Simulation summary

PET-MAD-S 1.6 (machine-learned potential) run on orthorhombic VZrTi2Si8 (No. 38) finished: V/N = 14.4 Å³ per atom
LAK run on rhombohedral InGaN2 (No. 166) finished: V/N = 11.3 Å³ per atom
PET-MAD-S 1.6 (machine-learned potential) run on orthorhombic Ni2GaBi (No. 26) finished: V/N = 16.3 Å³ per atom
PET-MAD-S 1.6 (machine-learned potential) run on monoclinic Mg2Zn3STe4 (No. 8) finished: V/N = 28.3 Å³ per atom
DFT (PBEsol) run on orthorhombic Ni2AuAg (No. 25) finished: V/N = 13.8 Å³ per atom
PET-MAD-S 1.6+D3(BJ) (machine-learned potential) run on WS2 (P63/mmc), +3% uniaxial strain along [11-20] finished: V/N = 18.3 Å³ per atom [experiment: unstrained WS2 (P63/mmc): volume 17.68 Å³/atom (diffraction)]
DFT (PBEsol) run on LiFeS2O8 (C2/m) finished: V/N = 11.4 Å³ per atom
rev-vdW-DF2 run on AlBN2 (P-6m2) (remark: doubtful: two programs disagree under rev-vdW-DF2) finished: V/N = 12.4 Å³ per atom